Calculated properties

B2 AlNi [Pm-3m, No. 221] / GGA-PBE / cell volume per atom: 12.1 Å^3/atom [measured: volume = 11.96 Å³/atom (diffraction)]
α-cristobalite SiO2 [P41212, No. 92] / BKS (force field) / cell volume per atom: 13.2 Å^3/atom [measured: volume = 14.35 Å³/atom (diffraction)]
wurtzite MgSe [P63mc, No. 186] / MACE-MPA-0 (machine-learned potential) / cell volume per atom: 27.1 Å^3/atom
1T-HfS2 [P-3m1, No. 164] / r²SCAN+D3(BJ) / cell volume per atom: 22.2 Å^3/atom
Hf2SiGeO8 [Immm] / GGA-PBE / cell volume per atom: 10.9 Å^3/atom
chalcopyrite BeSiAs2 [I-42d, No. 122] / r²SCAN / cell volume per atom: 19.0 Å^3/atom
SnCd3MgSiO8 [R3m, No. 160] / GGA-PBEsol / cell volume per atom: 12.2 Å^3/atom
GaTe [I4/mcm, No. 140] / LDA / cell volume per atom: 25.8 Å^3/atom [measured: GaTe (C2/m): volume = 29.94 Å³/atom (diffraction)]
Y2O2BrCl [P4mm, No. 99] / GGA-PBE / cell volume per atom: 21.3 Å^3/atom
rutile MnF2 / CHGNet 0.3.0 (machine-learned potential) (remark: not the ground state) / cell volume per atom: 13.7 Å^3/atom [measured: volume = 13.10 Å³/atom (diffraction)]
Ga3Co2Ir [P4/mmm, No. 123] / GGA-PBEsol / cell volume per atom: 12.3 Å^3/atom
In7AlP3As2Sb3 [Pm, No. 6] / GGA-PBEsol / cell volume per atom: 28.7 Å^3/atom
In2Ga3BAl2P8 [Pm] / PET-MAD-S 1.6 (machine-learned potential) / cell volume per atom: 20.4 Å^3/atom
ferroelectric NbLiO3 [R3c, No. 161] / MACE-MPA-0 (machine-learned potential) / cell volume per atom: 11.2 Å^3/atom [measured: volume = 10.62 Å³/atom (300 K, diffraction)]
ordered In0.25Ga0.75As [P3m1, No. 156] / GFN1-xTB (tight binding) / cell volume per atom: 24.4 Å^3/atom
zinc blende CdSe / revPBE+D3(BJ) / cell volume per atom: 28.3 Å^3/atom [measured: CdSe (P63mc): volume = 28.05 Å³/atom (diffraction)]
Ta2HfO6 [P-3m1, No. 164] / GGA-PBEsol / cell volume per atom: 10.2 Å^3/atom
AsSbS3 [C2/m, No. 12] / rVV10 / cell volume per atom: 24.2 Å^3/atom
face-centered cubic Tc / GGA-PBE / cell volume per atom: 14.5 Å^3/atom [measured: Tc (P63/mmc): volume = 14.30 Å³/atom (diffraction)]
Nb3TaLi4O12 [R3, No. 146] / SevenNet-l3i5+D3(BJ) (machine-learned potential) / cell volume per atom: 10.7 Å^3/atom
CdIrLa [P-62m, No. 189] / PET-OMat-S (machine-learned potential) / cell volume per atom: 23.4 Å^3/atom
ordered In0.5Ga0.5P [Pmn21, No. 31] / PET-OMat-S+D3(BJ) (machine-learned potential) / cell volume per atom: 22.7 Å^3/atom
cubic HfSrO3 / GGA-PBEsol / cell volume per atom: 13.7 Å^3/atom
Zn4CdMgO6 [R3, No. 146] / GGA-PBEsol / cell volume per atom: 12.4 Å^3/atom